Calculations on FePtAl (P63/mmc) with vdW-DF-cx yield a density of electronic states g(E) within roughly 0.2 eV on either side of the Fermi level of 0.935 states/eV per atom, a spin polarization near the Fermi level of -60.76 % and a largest atomic spin magnetic moment of 2.647 Bohr magnetons.
Calculations on Ti2Nb3Ru5 (P4/mmm) with AM05 yield a density of electronic states g(E) within roughly 0.2 eV on either side of the Fermi level of 0.938 states/eV per atom.
With GGA-PBEsol, we obtain for Fe5CoNi4 (Cmmm) a density of electronic states g(E) within roughly 0.2 eV on either side of the Fermi level of 0.779 states/eV per atom and a largest atomic spin magnetic moment of 2.606 Bohr magnetons.
Calculations on MnLaGe (P4/nmm, No. 129) (uniaxial strain ∥ [001]: -1%) with HSE yield a density of electronic states g(E) within roughly 0.2 eV on either side of the Fermi level of 0.358 states/eV per atom, a spin polarization near the Fermi level of -45.15 % and a largest atomic spin magnetic moment of 3.968 Bohr magnetons. As measured, unstrained MnLaGe (P4/nmm) has an ordered moment of 2.41 μB (for Mn, 280 K, neutron powder diffraction).
With r2SCAN+rVV10, we obtain for Mo$_2$Ta$_4$C$_3$ (P3m1, No. 156) (remark: doubtful: the average over energy may be far from the value at the Fermi level itself, and can even change the other way) a density of electronic states g(E) within roughly 0.2 eV on either side of the Fermi level of 0.326 states/eV per atom.
Calculations on Ni$_5$Lu (P6/mmm, No. 191) with DFT-LDA yield a density of electronic states g(E) within roughly 0.2 eV on either side of the Fermi level of 1.226 states/eV per atom, a spin polarization near the Fermi level of -5.66 % and a largest atomic spin magnetic moment of 0.186 Bohr magnetons.
With r2SCAN+D3(BJ), we obtain for 1T-titanium(IV) selenide (P$\bar{3}$m1, No. 164) (uniaxial strain ∥ [11$\bar{2}$0]: +0.75%) a density of electronic states g(E) within roughly 0.2 eV on either side of the Fermi level of 0.218 states/eV per atom, an avg. Fermi velocity v$_F$ of 3.149 10⁵ m/s, a strain energy of 0.381 meV atom⁻¹ and a uniaxial stress (+ tensile, − compressive) of 0.844 GPa.
With GGA-PBEsol, we obtain for Cu$_7$VGe$_2$ (I4/mmm, No. 139) (cell parameters taken from VPt$_7$Ge$_2$) a density of electronic states g(E) within roughly 0.2 eV on either side of the Fermi level of 0.622 states/eV per atom, a spin polarization near the Fermi level of 25.46 % and a largest atomic spin magnetic moment of 2.149 Bohr magnetons.